DFT results

We ran MACE-MPA-0 (machine-learned potential) on ordered Ta$_{0.25}$Nb$_{0.75}$ (Fm$\bar{3}$m, cubic) and found that its volume is 18.3 A^3/atom.

We ran DFT-PBEsol on InGaN2 (P3m1) and found that its volume is 13.4 A^3/atom.

When ordered Hf$_{0.5}$Zr$_{0.5}$Mo$_{2}$ (F$\bar{4}$3m, cubic) is calculated with DFT-PBEsol, the formation energy from the elements is -0.15 eV per atom.

We ran DFT-r2SCAN on Y2MnAsO7 (Imma, no. 74) and found that its largest on-site spin moment is 3.770 μB.

When BiSb$_{3}$Se$_{3}$Te$_{3}$ (R3m, rhombohedral) is calculated with PBE+D3(BJ), the calculated E$_{g}$^dir is 0.206 eV.

When an atomically thin sheet of ordered MoS$_{1.5}$Se$_{0.5}$ (+1.5% uniaxial strain along a shortest lattice vector, other dimensions held) is calculated with DFT-PBE (remark: doubtful), the conduction band minimum below the vacuum level is 4.05 eV.

We ran WC on rock-salt indium antimonide (remark: doubtful: it includes the strain energy of another functional's geometry) and found that its ΔE relative to the WZ phase is 67.35 meV/atom.

When NiPdPtFe (Pmm2, orthorhombic) (+2.4% biaxial strain in the (001) plane) is calculated with DFT-PBE, the net magnetic moment μ is 1.13 μ_B/atom.

When TiBe$_{2}$GeO$_{6}$ (R3, rhombohedral) is calculated with DFT-PBEsol (remark: doubtful: it includes the strain energy of another functional's geometry), the formation energy from the elements is -2.32 eV per atom.

When LaGa2 (P6/mmm) is measured, the volume is 23.72 Å³/atom (293 K, diffraction). When LaGa2 (P6/mmm) is calculated with DFT-PBEsol, the volume is 23.1 A^3/atom.

We ran DFT-r2SCAN on copper gallium sulfide (CuGaS$_{2}$) (R$\bar{3}$m, rhombohedral) (-1.5% biaxial strain in the (0001) plane) and found that its strain along the (0001) plane normal is 1.162 %.

Experiment gives Pd3Fe (Pm-3m) an ordered moment of 2.73 μB (AuCu3 type, for Fe, literature value, atomic order possibly incomplete). We ran DFT-PBEsol on L12 Pd3Fe (Pm-3m) and found that its near-Fermi-level density of states (DOS, window half-width ≈ 0.2 eV) is 0.818 states/eV per atom, its mean magnitude of the group velocity on the Fermi surface is 3.125 10⁵ m/s, its DOS spin polarization near E$_{F}$ is -43.05 % and its largest on-site spin moment is 3.372 μB.

When Rb2HgF4 (I4/mmm) is calculated with SevenNet-0+D3(BJ) (machine-learned potential), the formation energy from the elements is -2.22 eV per atom.

We ran vdW-DF-cx on ordered ZrS$_{0.5}$Se$_{1.5}$ (P3m1, trigonal) (on the lattice of Mo2SSe3) and found that its near-Fermi-level density of states (DOS, window half-width ≈ 0.2 eV) is 0.626 states/eV per atom.

We ran MACE-MPA-0 (machine-learned potential) on Mg2SnGeO6 (R3) (-0.8% uniaxial strain along [1-100]) and found that its volume is 10.9 A^3/atom.

When ordered Mg$_{0.25}$Hg$_{0.25}$Zn$_{0.5}$Te (P$\bar{4}$m2, tetragonal) is calculated with DFT-PBE, the a-axis lattice constant is 4.500 Å, the lattice parameter c is 12.82 Å, the mass density is 5.538 g/cc, the mean nearest-neighbor separation is 2.730 Å, the d$_{min}$(Zn–first shell) is 2.693 Å and the d$_{max}$ from Zn to its first coordination shell is 2.703 Å.

We ran DFT-PBEsol on HfSi$_{5}$N$_{8}$ (R$\bar{3}$m, rhombohedral) (on the lattice of GeSi5N8) (remark: without LO-TO splitting) and found that its maximum zone-center phonon frequency (no LO-TO splitting) is 1011 cm-1.

When K2Zn3P2I2 (Ima2) is calculated with DFT-PBE, the mass density is 3.594 g/cc, the mean nearest-neighbor separation is 2.691 Å, the a-axis lattice constant is 14.70 Å, the lattice constant b is 11.64 Å, the lattice parameter c is 6.369 Å and the average first-shell bond length around the I site is 2.944 Å.

We ran DFT-PBEsol on Sn$_{3}$TiS$_{8}$ (R$\bar{3}$m, rhombohedral) (+2% uniaxial strain along [11-20]) and found that its a-axis lattice constant is 7.317 Å, its lattice parameter c is 17.16 Å, its mass density is 4.082 g/cc, its mean nearest-neighbor separation is 2.494 Å, its d$_{min}$(Ti–first shell) is 2.439 Å and its d$_{max}$ from Ti to its first coordination shell is 2.454 Å.

When Ga2PCl (P-6m2) is calculated with rev-vdW-DF2, the volume is 28.9 A^3/atom.

We ran DFT-r2SCAN on Nb2W2As3P5 (Cm) (ε = +2% along [010], all other strain components zero) and found that its mean nearest-neighbor separation is 2.492 Å, its d$_{min}$(W–first shell) is 2.504 Å and its d$_{max}$ from W to its first coordination shell is 2.960 Å.

When LiAg2H6 (P321) (-1.5% biaxial strain in the (10-10) plane) is calculated with DFT (LDA), the calculated band gap E$_{g}$ is 0.00 eV.

We ran PBE+D3 on ordered Cd$_{0.5}$Hg$_{0.5}$Br$_{2}$ (P$\bar{4}$m2, tetragonal) (+1% biaxial strain in the (001) plane) and found that its volume is 34.0 A^3/atom.

When In$_{2}$ScY$_{3}$N$_{6}$ (Pmmm, orthorhombic) is calculated with DFT-r2SCAN, the d$_{max}$ from N to its first coordination shell is 2.438 Å.